Computed values

Formula  Symmetry  System  Theory  Remark  Result  experiment
Nb4VIr5  No. 123  (110) slab, 8.0 Å slab  rev-vdW-DF2  -  electron work function 4.80 eV  -
Pt4CoNiCu8  P2/m  -  r2SCAN  -  average bond length from Ni to its 12 closest atoms 2.578 Å; average bond length from Co to its 12 closest atoms 2.581 Å  -
KNaAg2I4  No. 23  -  HSE06  -  50th-percentile optical transition energy 7.303 eV  -
YMn4Si2  No. 65  (110) slab, 14.7 Å slab  optB88-vdW  -  computed bandgap 0.00 eV  -
In4GaAs5  No. 119  -  PBEsol  without LO-TO splitting  highest-frequency Γ mode without LO–TO splitting 241 cm-1  In0.8Ga0.2As (alloy, F-43m): highest zone-centre phonon 250 cm⁻¹ (far-infrared reflectivity)
LaOH  No. 216  (110) slab, 11.9 Å slab  r2SCAN+rVV10  -  surface energy σ 0.97 J/m2  -
Mg4Pt2Ag  R-3m  neutral Ag interstitial, 28-atom cell  vdW-DF2  -  electronic DOS in a window of about ±0.4 eV centered on the Fermi energy 0.327 states/eV per atom  -
Hf3Si2  No. 127  lutetium at the hafnium position (4-fold site), on 1 of 24 sublattice sites  SevenNet-0 (machine-learned potential)  -  substitutional energy 0.33 eV  -
SnGeTe2  No. 5  thallium at the tin position (site 2 of 3), on 1 of 9 sublattice sites  MACE-MPA-0 (machine-learned potential)  -  substitutional energy -0.01 eV  -
L12 TiPd3  -  lithium at the palladium position, on 1 of 24 sublattice sites  r2SCAN  -  lattice parameter a 3.889 Å; mean distance between the dopant and its 12 nearest neighbours 2.739 Å; per-atom volume change ΔV/V_0 -0.281 %  -
Ti3AuH3  No. 223  antimony at the gold position, on 1 of 4 sublattice sites  PBEsol  -  substitutional energy -0.01 eV  -
Ba2TaAs3  No. 63  neutral barium vacancy, calculated in a cell of 24 atoms  HSE06  -  electronic DOS in a window of about ±0.4 eV centered on the Fermi energy 0.155 states/eV per atom  -
W2MoCrN4  P-6m2  neutral C interstitial, 32-atom cell, from the pure elements  PBEsol  -  defect formation energy 4.15 eV  -
ScFe4P2  No. 136  (001) slab, 8.8 Å slab  MACE-MPA-0 (machine-learned potential)  -  surface energy σ 2.02 J/m2  -
Hf5SnSb2  No. 140  (101) slab, 12.5 Å slab  r2SCAN+SOC  doubtful: it includes the strain energy of another functional's geometry  surface energy σ 1.29 J/m2  -
Ti2ZnSn  I4/mmm  -  HSE06  -  electronic DOS in a window of about ±0.4 eV centered on the Fermi energy 0.506 states/eV per atom  -